Simulation summary

Q: What does BLYP give for 1T-nickel ditelluride?
A: The cell volume per atom is 26.9 Å3/atom.
As measured, NiTe2 (P-3m1) has a volume of 22.94 Å³/atom (diffraction).

Task: estimate the HSE06+D3 result for α-silver orthovanadate.
Answer: cell volume per atom 14.3 Å3/atom
In experiments on it, the volume is 14.58 Å³/atom (100 K, diffraction).

Q: What does PBE give for Pd (Fm-3m)?
A: The cell volume per atom is 15.3 Å3/atom.
Experiment gives it a volume of 14.71 Å³/atom (diffraction).

Task: estimate the PET-MAD (a learned potential that was trained on r²SCAN), at its own relaxed structure and not DFT's result for CaCl2-type calcium bromide (Pnnm).
Answer: cell volume per atom 33.1 Å3/atom
As measured, it has a volume of 32.74 Å³/atom (diffraction).

Task: estimate the LDA result for tetragonal thallium monosulfide (I4/mcm).
Answer: cell volume per atom 24.1 Å3/atom
Measurements on it find a volume of 25.76 Å³/atom (diffraction).

Q: What does MS2 give for orthorhombic calcium magnesium silicide (Pnma)?
A: The cell volume per atom is 22.6 Å3/atom.
In the lab, it shows a volume of 22.93 Å³/atom (296 K, diffraction).

Task: estimate the r²SCAN result for rock-salt YS (Fm-3m).
Answer: cell volume per atom 21.1 Å3/atom
When it is measured, the volume is 20.65 Å³/atom (diffraction).

Q: What does r²SCAN give for cubic vacancy-ordered double perovskite rubidium hexaiodotellurate?
A: The cell volume per atom is 45.3 Å3/atom.

Q: What does revTPSS give for Nd3Te4 (I-43d)?
A: The cell volume per atom is 30.2 Å3/atom.
When it is measured, the volume is 29.95 Å³/atom (diffraction).

Q: What does rev-vdW-DF2 give for orthorhombic KV$_{4}$O$_{10}$ (Cmcm)?
A: The cell volume per atom is 13.3 Å3/atom.
Experimentally, it has a volume of 13.26 Å³/atom (diffraction).

Task: estimate the vdW-DF3-opt2 result for rock-salt niobium carbide.
Answer: cell volume per atom 11.2 Å3/atom
Experimentally, NbC (Fm-3m) has a volume of 11.16 Å³/atom (diffraction).

Task: estimate the vdW-DF3-opt2 result for strontianite (strontium carbonate).
Answer: cell volume per atom 12.8 Å3/atom
In the lab, SrCO3 (Pnma) shows a volume of 12.95 Å³/atom (diffraction).